| formula | symmetry | system | method | computed band gap [eV] | experiment |
|---|---|---|---|---|---|
| SrReSi | P4/nmm | - | HSE06 hybrid DFT | 0.00 | - |
| Ag5Cu3 (100) surface | C2/m, No. 12 | film thickness 4.5 Å | DFT (PBEsol) | 0.00 | - |
| tellurium(IV) oxide (100) surface | Fdd2, No. 43 | film thickness 9.7 Å | HSE06 hybrid DFT | 3.89 | bulk TeO2 (P41212): optical gap = 3.5 eV |
| HfCuSiAs | P4/nmm | (100) surface, 7.2 Å film | rMS-RPBEl | 0.00 | - |
| NaNiO6I (11-20) surface | P312, No. 149 | film thickness 9.9 Å | HISS | 3.48 | - |
| lead metastannate (100) surface | C2/m, No. 12 | film thickness 18.8 Å | r2SCAN meta-GGA | 2.52 | bulk PbSnO3 (Fd-3m): band gap = 2.8 eV (powder, UV-vis diffuse reflectance) |
| GdNi4As2 (100) surface | P42/mnm, No. 136 | film thickness 3.6 Å | HSE06 hybrid DFT | 0.00 | - |
| Mg3Sc2SiO8 | Cm | - | SCAN+rVV10 | 4.47 | - |
| MgPd2As (100) surface | Cmcm, No. 63 | film thickness 8.3 Å | mBEEF | 0.00 | - |
| ordered Ba0.5Ca1.5Ge (110) surface | Pmc21, No. 26 | film thickness 4.3 Å | DFT (PBEsol) | 0.00 | - |
| TaNi6Cu5 (001) surface | P2/m, No. 10 | film thickness 6.1 Å | HSEsol | 0.00 | - |
| indium sulphide | Imm2, No. 44 | - | HISS | 2.37 | In2S3 (I41/amd): band gap = 2.1 eV |